DFT results

[HSE06] Ti2Rh2CoCuAl2 [P-4m2]: mean atomic volume = 14 Å³ per atom
[r2SCAN+SOC] TiFeGa [I4mm] (remark: doubtful): near-Fermi-level density of states (DOS, window half-width ≈ 0.2 eV) = 0.349 states/eV per atom, maximum site-projected spin moment = 2.071 Bohr magnetons, largest absolute orbital contribution to an atom's magnetic moment = 0.041 Bohr magnetons
[HSE06] BaAsO3 [No. 225]: calculated lowest direct bandgap = 2.757 eV
[optB88-vdW] Cu7In [Fm-3m] (remark: doubtful: it includes the strain energy of another functional's geometry): formation energy from the elements = 0.1 eV/atom
[r²SCAN] Ca2Ir3Si [R-3m]: near-Fermi-level density of states (DOS, window half-width ≈ 0.2 eV) = 0.570 states/eV per atom
[WC] LaCuP [No. 194], lattice parameters set to LaPdP values: calculated bandgap = 0.0 eV
[PBEsol] Mo3Pt2Cu3 [No. 155]: formation energy from the elements = 0.1 eV/atom
[WC] wurtzite MgTe: electron effective mass = 0.17 m_e
[PBEsol+DMFT] VInF3 [No. 221]: maximum long-time d-shell magnetic moment in the paramagnetic phase = 2.950 Bohr magnetons, maximum equal-time d-shell moment = 2.990 Bohr magnetons
[PBEsol] AgZrPd2 [P63/mmc]: formation energy from the elements = -0.4 eV/atom
[HSE06] Co2Pd2Ni3 [No. 8] (remark: doubtful: the cell isn't fully relaxed): mean atomic volume = 13 Å³ per atom
[PBEsol] Mg2Ni10As3P [No. 5], +1.5% (010) biaxial strain: near-Fermi-level density of states (DOS, window half-width ≈ 0.4 eV) = 0.616 states/eV per atom, ΔE vs. the undeformed cell = 3.494 meV/atom, ⟨σ∥⟩ (tension positive) = 3.049 GPa
[r²SCAN] HgMg4SSe4 [No. 160]: calculated lowest direct bandgap = 1.256 eV
[PET-MAD-S 1.6 (machine-learned potential)] ZnGe3C2 [No. 156]: compression modulus = 96 GPa
[PBEsol] CsFeO6I [No. 149], at a pressure of 5 GPa: total magnetic moment per atom = 0.2 μB per atom
[r2SCAN+D4] C2F3N [No. 36], at a pressure of 3 GPa: calculated bandgap = 7.4 eV
[PBEsol] PbCd3SeTe3 [No. 25]: electron effective mass = 0.25 m_e
[MACE-MPA-0 (machine-learned potential)] LaY2Sc3O9 [No. 8] (remark: without LO-TO splitting): highest optical phonon frequency at Γ = 618 cm-1
[LDA] Nb6C5N [No. 162]: near-Fermi-level density of states (DOS, window half-width ≈ 0.4 eV) = 0.447 states/eV per atom
[HSE06] CrRh12Zn3 [P4/mmm] (remark: doubtful: it includes the strain energy of another functional's geometry): formation energy from the elements = -0.2 eV/atom
[MACE-MPA-0+D3(BJ) (machine-learned potential)] orthorhombic KAlO2: mean atomic volume = 14 Å³ per atom [experiment: volume 14.35 Å³/atom (300 K, diffraction)]
[PBEsol] Eu2Zn7Al [P-4m2]: total magnetic moment per atom = 1.4 μB per atom
[r²SCAN] MnIrPt6 [No. 139], +1.2% (001) biaxial strain: total magnetic moment per atom = 0.0 μB per atom
[PBEsol] GeO2 [No. 182]: lowest optical phonon frequency at Γ (imaginary shown as negative) = -95.11 cm-1, average electronic part of the relative permittivity = 2.642, direction-averaged n(0) = 1.625, Δn (ne − no) = 0.008 [experiment: GeO2 (P42/mnm): electronic permittivity 4.4 (along c); GeO2 (amorphous): refractive index 1.606 (fused); GeO2 (hexagonal, P3121): size of the birefringence 0.04]